* AgGaSO (I2<sub>1</sub>2<sub>1</sub>2<sub>1</sub>): r2SCAN formation energy -1.0 eV per atom
* Au<sub>2</sub>C<sub>3</sub>Se<sub>3</sub> (P-1): r2SCAN (remark: doubtful: it includes the strain energy of another functional's geometry) formation energy 0.2 eV per atom
* MgZn<sub>2</sub>F<sub>6</sub> (P-31m): PBEsol formation energy -2.7 eV per atom
* Pd<sub>3</sub>In (Pmmn): PET-OMat-S (machine-learned potential) formation energy -0.5 eV per atom; vs lab value: Pd3In (I4/mmm): formation enthalpy -212.6 kJ/mol, or -0.5509 eV/atom (powder, 320 K, liquid-tin solution calorimetry)